{"compound": "galaxite (MnAl₂O₄)", "method": "r2SCAN+U", "ΔE_f [eV per atom]": -3.02, "observed": "formation enthalpy -2100.4 kJ/mol (cubic, 298 K)"}
{"compound": "monoclinic SiAs₂", "space_group": "C2/m", "method": "r2SCAN+rVV10", "ΔE_f [eV per atom]": -0.02, "observed": "SiAs2 (Pbam): formation enthalpy -11.1 kJ/mol (298 K, direct synthesis drop calorimetry)"}
{"compound": "Ca₀.₁Ba₀.₉WO₄", "space_group": "I4₁/a", "system": "random alloy", "method": "DFT (r2SCAN)", "ΔE_f [eV per atom]": -2.87}
{"compound": "Sb₁.₅₃₃Bi₀.₄₆₇Te₃", "space_group": "R3̄m", "system": "random alloy", "method": "r2SCAN+rVV10", "ΔE_f [eV per atom]": -0.17}
{"compound": "SrV13O18", "space_group": "P1", "method": "r2SCAN+U", "ΔE_f [eV per atom]": -2.46}
{"compound": "tetragonal WO₃", "space_group": "P4/ncc", "method": "DFT (r2SCAN)", "ΔE_f [eV per atom]": -2.31, "observed": "WO3 (P21/c): formation enthalpy -200 kcal/mol"}
{"compound": "orthorhombic BaSr₃Pd", "space_group": "Cmc2₁", "method": "r2SCAN+rVV10", "ΔE_f [eV per atom]": -0.27}
{"compound": "rhombohedral CaSn₂As₂", "space_group": "R3̄m", "method": "r2SCAN+rVV10", "ΔE_f [eV per atom]": -0.63}
{"compound": "inverse perovskite Sc₃InN", "method": "DFT (r2SCAN)", "ΔE_f [eV per atom]": -1.27}
{"compound": "monoclinic La₂NI₂Cl", "space_group": "C2/m", "method": "r2SCAN+rVV10", "ΔE_f [eV per atom]": -2.07}
{"compound": "Te₀.₁₆₇Si₂.₈₃₃N₄", "space_group": "P6₃/m", "system": "random alloy", "method": "DFT (r2SCAN)", "ΔE_f [eV per atom]": -1.08}
{"compound": "HgS₀.₇₄₃Te₀.₂₅₇", "space_group": "F4̄3m", "system": "random alloy", "method": "r2SCAN+rVV10", "ΔE_f [eV per atom]": -0.17}